Ba1 Li2 Se4 Si1 (space group I-42m, no. 121) by HSE -> computed direct gap Eg^dir 2.85 eV, computed band gap including spin-orbit coupling 2.84 eV [measured: band gap = 2.47 eV (tetragonal)]
In2BiTe (space group R-3m), (10-17) surface by RPBE (remark: relaxed again to a volume 9% larger than its try's) -> energy of oxygen adsorption with the revised Perdew–Burke–Ernzerhof (RPBE) functional 0.83 eV, RPBE adsorption energy of CO -0.02 eV, difference in adsorption energy (O minus CO) calculated with the RPBE functional 0.85 eV
O1 Pb1 (space group P4/nmm, no. 129) by r2SCAN+U -> atomic volume 21.2 A^3/atom [measured: volume = 19.64 Å³/atom (2 K, diffraction)]
Be31 Co1 O32 (space group Fmm2, no. 42) by r²SCAN -> modulus of rigidity (G) 131 GPa, Young's modulus of elasticity 325 GPa
O4 Ti1 V1 (space group C2221, no. 20), (1 0 1) surface plane, on: cation, u: V 3.5 by r2SCAN+U with 3.5 eV on V (remark: with the H2O split) -> adsorption energy for H2O bound to a cationic metal or metalloid centre -0.86 eV, cation-site adsorption energy of H2O relative to that of NH3 0.19 eV
Cu2 Hf3 Os1 (space group P-3m1, no. 164), (11-20) surface plane by r²SCAN -> γ_surf 1.99 J/m2
Nb2 Pt1 Zr2 (space group I4/mmm, no. 139) by RPA on RPBE's orbitals, for r2SCAN+rVV10's lowest face -> RPA surface energy 2.11 J/m2
Bi3 In1 O6 (space group Cmc21, no. 36) by r²SCAN -> E_f -1.34 eV/atom